{"formula": "ZnO2", "sg": "Pa-3", "case": "+0.5% biaxial strain in the (110) plane", "xc": "DFT-LDA", "calculated band gap Eg [eV]": 2.1, "experiment": "ZnO2 (Pa-3): band gap = 4.5 eV (nanostructure, optical measurement)"}
{"formula": "ZnGa2S4", "sg": "C2/m, no. 12", "xc": "HSE", "calculated band gap Eg [eV]": 1.8}
{"formula": "tetragonal Cu2CdGeSe4", "case": "(001) biaxial strain, ε = -3.6%", "xc": "HSE", "calculated band gap Eg [eV]": 1.0, "experiment": "unstrained Cu2CdGeSe4 (tetragonal stannite, I-42m): band gap = 1.2 eV (single crystal, 300 K, optical absorption)"}
{"formula": "Zn2GeO4", "sg": "Cmmm, no. 65", "xc": "HSE", "calculated band gap Eg [eV]": 2.9, "experiment": "Zn2GeO4 (R-3): band gap = 4.68 eV"}
{"formula": "La2OTe2", "sg": "Ibam, no. 72", "case": "constrained to the La2OSe2 lattice", "xc": "HSE", "calculated band gap Eg [eV]": 0.3}
{"formula": "Ga3Al3N4As2", "sg": "P3m1, no. 156", "xc": "MS2", "calculated band gap Eg [eV]": 0.0}
{"formula": "In4AlAs3Sb2", "sg": "R3m, no. 160", "case": "(0001) biaxial strain, ε = -1.5%", "xc": "HSE", "calculated band gap Eg [eV]": 0.0}
{"formula": "Rb3AuSeS", "sg": "R3c", "xc": "TPSSh", "calculated band gap Eg [eV]": 3.1}
{"formula": "TlBiSe2", "sg": "R3m", "xc": "HSE", "calculated band gap Eg [eV]": 0.8}
{"formula": "TlI", "sg": "Fm-3m, no. 225", "case": "constrained to the TlAt lattice", "xc": "HSE", "calculated band gap Eg [eV]": 3.0, "experiment": "unstrained TlI (Cmcm): band gap = 2.87 eV (single crystal, 2 K, polarised reflectance)"}
{"formula": "HfZrO4", "sg": "Pc", "case": "+0.5% biaxial strain in the (001) plane", "xc": "HSE", "calculated band gap Eg [eV]": 5.5}
{"formula": "TaNb2Cr2Mo", "sg": "Cmmm", "case": "+2.4% biaxial strain in the (010) plane", "xc": "HSE12", "calculated band gap Eg [eV]": 0.0}
{"formula": "SrMo2Si2C", "sg": "P4/mmm, no. 123", "xc": "HSE", "calculated band gap Eg [eV]": 0.0}
{"formula": "Fr6S2IBr", "sg": "P-6m2, no. 187", "xc": "r2SCAN+D4", "calculated band gap Eg [eV]": 1.8}
{"formula": "NbAuAl2", "sg": "P4/mmm, no. 123", "xc": "GGA-PBEsol", "calculated band gap Eg [eV]": 0.0}
{"formula": "NaIn3As2Te2", "sg": "P-4m2, no. 115", "xc": "HSE12", "calculated band gap Eg [eV]": 1.2}